1. BaAl<sub>2</sub>Si<sub>2</sub> (I4/mmm): DFT (PBEsol) V/N 21 A^3/atom; vs experiment: BaAl2Si2 (Pnma): volume 23.16 Å³/atom (298 K, diffraction)
2. lead pyrovanadate (Pb<sub>2</sub>V<sub>2</sub>O<sub>7</sub>) (P2<sub>1</sub>/c): r2SCAN+rVV10 V/N 15 A^3/atom; vs experiment: volume 14.86 Å³/atom (diffraction)
3. Li<sub>3</sub>ScF<sub>6</sub> (R3), no spin: DFT (r2SCAN) V/N 10 A^3/atom
4. Ni3CdZn2 (R3m): DFT (r2SCAN) V/N 13 A^3/atom
5. NaScCr<sub>2</sub>O<sub>8</sub> (I-4m2): DFT (r2SCAN) V/N 12 A^3/atom
6. Sn3TaS8 (P-3m1): DFT (PBEsol) V/N 23 A^3/atom
7. SrS<sub>4</sub>O<sub>13</sub> (P1), no spin: r2SCAN+rVV10 V/N 15 A^3/atom
8. CuZnSn<sub>3</sub>P<sub>5</sub> (C2): r2SCAN+rVV10 V/N 22 A^3/atom
9. LiZrRuSn (F-43m): DFT (r2SCAN) V/N 17 A^3/atom
10. Li<sub>3</sub>PdH<sub>3</sub> (P4/nmm): DFT (r2SCAN) V/N 9 A^3/atom
11. HgAlF<sub>4</sub> (C2/m): hybrid DFT (HSE06) V/N 16 A^3/atom
12. Sr<sub>3</sub>Ca<sub>2</sub>Au<sub>2</sub>O<sub>8</sub> (Fmmm): DFT (r2SCAN) V/N 14 A^3/atom